Simulation summary

Calculations on NaAu5 (P6/mmm) with SCAN yield an average volume per atom of 20 A^3/atom.
With optB88-vdW, we obtain for rock-salt vanadium carbide an average volume per atom of 9 A^3/atom. Measurements on it find a volume of 9.14 Å³/atom (diffraction).
With PBEsol, we obtain for Zr3Nb3C4 (P3m1) an average volume per atom of 14 A^3/atom.
With PBE, we obtain for Y4SbO4Cl (P2/m) an average volume per atom of 18 A^3/atom.
Calculations on B2 TiCu (Pm-3m) with EAM (force field) yield an average volume per atom of 15 A^3/atom. Experimentally, TiCu (P4/mmm) has a volume of 14.08 Å³/atom (diffraction).
With MACE-MPA-0 (machine-learned potential), we obtain for CaHf2Pb2 (P4/nmm) an average volume per atom of 28 A^3/atom.
Calculations on ordered Ge0.75Si0.25O2 (Cmmm) (+1% equibiaxial strain in (001)) with PBEsol yield an average volume per atom of 9 A^3/atom.
With PBE, we obtain for hcp magnesium (1.5 GPa) an average volume per atom of 22 A^3/atom. In the lab, Mg (P63/mmc) at ambient pressure shows a volume of 23.79 Å³/atom (diffraction).
With rigid-ion Morse (force field), we obtain for Mg2ZnO3 (I4/mmm) (+0.8% uniaxial strain along [100]) an average volume per atom of 9 A^3/atom.
With LDA, we obtain for CoNi3 (R-3m) an average volume per atom of 10 A^3/atom.
Calculations on La2YLuO6 (P21/c) (+3% equibiaxial strain in (001)) with PBE yield an average volume per atom of 16 A^3/atom.
With MACE-MPA-0 (machine-learned potential), we obtain for TaPO (P21/c) an average volume per atom of 14 A^3/atom.
Calculations on Y3Pd4 (R-3) with PBEsol yield an average volume per atom of 20 A^3/atom.
Calculations on delta′-Ti2N (I41/amd) (-2% biaxial strain in the (100) plane) with PET-MAD-S 1.6 (machine-learned potential) yield an average volume per atom of 12 A^3/atom. When unstrained Ti2N (I41/amd) is measured, the volume is 12.58 Å³/atom (diffraction).
With PBE+D3(BJ), we obtain for WMo2ReS8 (P-6m2) an average volume per atom of 17 A^3/atom.
Calculations on Ti4Ir7Co (C2/m) (10 GPa) with r2SCAN yield an average volume per atom of 15 A^3/atom.
Calculations on CuAl3 (P4/mmm) with PET-OMat-S (machine-learned potential) yield an average volume per atom of 15 A^3/atom.
With PBEsol, we obtain for CoRuGeSi (P4mm) (-1% biaxial strain in the (110) plane) an average volume per atom of 13 A^3/atom.
Calculations on SrMn2O3 (Cmmm) with CHGNet 0.3.0 (machine-learned potential) yield an average volume per atom of 15 A^3/atom.
With PBEsol, we obtain for ε-iron monosilicide (P213) (16 GPa) an average volume per atom of 10 A^3/atom.
Calculations on VW2NbS8 (P3m1) (+2.25% equibiaxial strain in (0001)) with PBE+D3(BJ) yield an average volume per atom of 18 A^3/atom.
Calculations on Zr3Ta3Ga4 (Amm2) (-0.8% biaxial strain in the (001) plane) with PET-OMat-S (machine-learned potential) yield an average volume per atom of 18 A^3/atom.
Calculations on ReSTe (F-43m) with AM05 yield an average volume per atom of 21 A^3/atom. Measurements on it find a volume of 21.11 Å³/atom (296 K, diffraction).
With PBEsol, we obtain for PtPdGeSi (P21/m) an average volume per atom of 15 A^3/atom.
Calculations on orthorhombic zinc germanium nitride (-2.4% equibiaxial strain in (010)) with SevenNet-0 (machine-learned potential) yield an average volume per atom of 11 A^3/atom. In the lab, unstrained ZnGeN2 (Pna21) shows a volume of 11.40 Å³/atom (diffraction).
With MACE-MPA-0 (machine-learned potential), we obtain for KAs4O6I (P6/mmm) an average volume per atom of 20 A^3/atom. Experimentally, it has a volume of 18.45 Å³/atom (diffraction).
With r2SCAN, we obtain for rock-salt strontium sulfide an average volume per atom of 28 A^3/atom. As measured, it has a volume of 27.14 Å³/atom (diffraction).
With PBE, we obtain for ZrWO4 (Pc) an average volume per atom of 11 A^3/atom.
Calculations on ordered W0.5Mo0.5S2 (Pm) (+1.2% equibiaxial strain in (001)) with PBE+D3(BJ) yield an average volume per atom of 18 A^3/atom.
With PBEsol, we obtain for CoRuNi2Ge4 (Pm) ([010] axis strained uniaxially by +1.2%) an average volume per atom of 13 A^3/atom.
Calculations on LaAl2BiO6 (R32) with MACE-MPA-0 (machine-learned potential) yield an average volume per atom of 11 A^3/atom.
With PBE, we obtain for HfSn3O8 (P-4m2) (16 GPa) an average volume per atom of 11 A^3/atom.